compound; space group; functional; remark; cell volume per atom [Å3/atom]; expt.
Ta5Co; #65; EAM (force field); -; 16.9; -
La2Rh2In; #64; SevenNet-l3i5 (machine-learned potential); doubtful: it relaxed to a cell whose proportions differ from the given one's by over 8%; 23.9; -
CuHg2BSe4; #5; DFT-PBEsol; -; 21.9; -
AgAu3C4N4S4; #1; DFT-PBEsol; -; 18.8; -
orthorhombic beryllium silicon nitride; #33; MACE-MPA-0 (machine-learned potential); -; 8.5; volume = 8.36 Å³/atom (diffraction)
MgLu2B6; #191; TM; -; 10.5; -
BaSnO3; C2/c; DFT-r2SCAN; -; 16.7; BaSnO3 (Pm-3m): volume = 13.87 Å³/atom (diffraction)
CuAuInAlTe4; #82; Hartree-Fock; -; 33.7; -
VAu; P21/m; DFT-r2SCAN; -; 15.5; -
Ta2W6NbMo; #38; r2SCAN+SOC; -; 16.4; -
Li2CaMgBr6; R3; DFT-HSE06; -; 26.2; -
Sr4P2ClBr; #10; DFT (LDA); -; 28.7; -
Ti6W3Co2Ni; Cmmm; vdW-DF2; doubtful: the cells may be in different spin or electronic states, so their differences needn't come from the stated change; 15.5; -
SiGeC2; #31; GFN1-xTB (tight binding); -; 12.4; -
Pb3STe2; #12; MACE-MPA-0 (machine-learned potential); -; 32.6; -
Si3CSn2; #8; DFT-PBEsol; -; 20.1; -
RhNi2Al4; C2/m; DFT-r2SCAN; -; 13.4; -
In5CN4; #87; DFT-PBEsol; -; 12.8; -
Mg2SeTe; #123; DFT-PBEsol; -; 23.1; -
Au3Cu2In; #65; DFT-r2SCAN; -; 16.2; -
K2Mg2Si2O7; #162; DFT-HSE06; -; 11.4; -
CaAu2AgAl2; P-3m1; SevenNet-0 (machine-learned potential); -; 20.1; -
TiCo5; #65; DFT-PBEsol; -; 10.9; -
BeZnS2; #33; DFT-HSE06; -; 16.9; -